When Mg₃Sc (P6₃/mmc, hexagonal) is calculated with r2SCAN, the bulk resistivity times mean free path along the axis where the product is largest is 12.8 ×10⁻¹⁶ Ω m².

We ran r2SCAN on Pd₈Ca (I4/mmm, tetragonal) and found that its V/N is 15.8 A^3/atom.

We ran r2SCAN on Sn₃Pd (Cmce, orthorhombic) and found that its V/N is 23.0 A^3/atom. As measured, it has a volume of 22.60 Å³/atom (diffraction).

When Ba3GdScS6 (R-3c) is calculated with r2SCAN+rVV10, the μ_0M is 0.28 T.

When SnMn₂S₄ (Cmmm, orthorhombic) is calculated with GW (G0W0 from r2SCAN), the theoretical smallest valence-to-conduction band separation at the same k-point is 1.55 eV, the theoretical fundamental gap including spin–orbit effects is 1.38 eV, the VBM quasiparticle weight Z is 0.72 and the quasiparticle renormalization factor Z at the CBM is 0.77.

When AlIn₈Mg₂ (P4/mmm, tetragonal) is calculated with r2SCAN, the unscreened plasma energy of the conduction electrons is 7.62 eV, the unscreened plasma energy (minimum over polarisation directions) is 7.12 eV, the lowest plasmon excitation energy is 11.47 eV, the Q_LSP (−ε′/ε″) at 633 nm is 1.9, the solar absorptance α_s (opaque) is 13 % and the luminous transmittance T_lum for a 10 nm thin film is 14 %.

We ran r2SCAN+rVV10 on NiNb₂Se₄S₂ (C2/m, monoclinic) and found that its magnitude of the Nb quadrupole coupling constant is 32.5 MHz, its highest-frequency Nb NQR line is 5.23 MHz, its zz component of the S electric-field-gradient tensor in its principal axis system is 4.91 ×10²¹ V/m², its EFG asymmetry parameter η at the S site is 0.20, its magnitude of the S quadrupole coupling constant is 8.24 MHz and its highest-frequency S NQR line is 4.15 MHz.

When Al₄GeS₄ (Pa3̄, cubic) is calculated with r2SCAN, the K_0 is 42 GPa.

We ran r2SCAN on Sn₄In₂Ba₃ (C2/m, monoclinic) and found that its plasma frequency is 1.23 eV, its rms Fermi velocity ⟨v_F²⟩^(1/2) is 3.89 ×10⁵ m/s, its product of electrical resistivity ρ and carrier mean free path λ is 135 ×10⁻¹⁶ Ω m², its minimum plasma frequency is 0.90 eV, its highest plasma frequency ω_p in any direction is 1.45 eV and its figure of merit ρλ along the optimal transport axis is 105 ×10⁻¹⁶ Ω m².

When LiAsSe2 (P1) is calculated with HSE06, the theoretical smallest valence-to-conduction band separation at the same k-point is 1.39 eV and the theoretical fundamental gap including spin–orbit effects is 1.29 eV. As measured, LiAsSe2 (Cc) has a band gap of 1.06 eV (powder) and a band gap of 1.11 eV (powder).

When MgPdF6 (P-31c) is calculated with r2SCAN, the average Bader charge of Mg is 1.81 e, the average Bader charge of Pd is 1.95 e and the average Bader charge of F is -0.63 e.

We ran r2SCAN+U on VTiO₄ (I4₁md, tetragonal) and found that its valence-band hole effective mass within the ab plane is 2.5 m_e and its m_h* along c is 1.4 m_e.